barium titanium sulfide (BaTiS3) (Amm2) by DFT-PBE → formation enthalpy -1.62 eV atom⁻¹
Cu2InAlO4 (P-31m) by PBE+D3 (remark: doubtful: it includes the strain energy of another functional's geometry) → formation enthalpy -1.57 eV atom⁻¹
Ti4V3MoN4 (Pmm2) by DFT-PBEsol → formation enthalpy -1.18 eV atom⁻¹
YSn2Pb (P4/mmm) by DFT (LDA) → formation enthalpy -0.45 eV atom⁻¹
NiCuAl2 (P4mm) by MACE-MPA-0 (machine-learned potential) → formation enthalpy -0.31 eV atom⁻¹
In2Al5As5Sb2 (R3m) by DFT-PBE → formation enthalpy -0.31 eV atom⁻¹
VCr2 (P-3m1) by RPBE (remark: doubtful: it includes the strain energy of another functional's geometry) → formation enthalpy 0.36 eV atom⁻¹
Pb4SSeTe2 (Pm) by rev-vdW-DF2 → formation enthalpy -0.48 eV atom⁻¹
Pb2GeTe3 (P3m1) by DFT-PBE (remark: doubtful: it includes the strain energy of another functional's geometry) → formation enthalpy -0.26 eV atom⁻¹
ScRh6C2Te2 (Pm) by DFT-PBE (remark: doubtful: it includes the strain energy of another functional's geometry) → formation enthalpy -0.12 eV atom⁻¹
Cr4C3N (Pm-3m) by DFT-PBEsol (remark: not the ground state) → formation enthalpy -0.07 eV atom⁻¹
theta-tantalum mononitride by DFT-r2SCAN → formation enthalpy -1.33 eV atom⁻¹; vs observed: TaN (hexagonal): formation enthalpy = -251 kJ/mol, or -1.3 eV/atom (298 K)
GeSn3 (P2/m) by DFT (LDA) → formation enthalpy 0.04 eV atom⁻¹
WTiO4 (Pnc2) by DFT-r2SCAN (remark: doubtful: it includes the strain energy of another functional's geometry) → formation enthalpy -2.60 eV atom⁻¹
γ-Si3N4 (Fd-3m) by PW91 (remark: doubtful: it includes the strain energy of another functional's geometry) → formation enthalpy -0.90 eV atom⁻¹; vs observed: formation enthalpy = -776 kJ/mol (powder, oxide melt drop solution calorimetry)
CoPd (Fd-3m) by PET-OMat-S (machine-learned potential) → formation enthalpy 0.10 eV atom⁻¹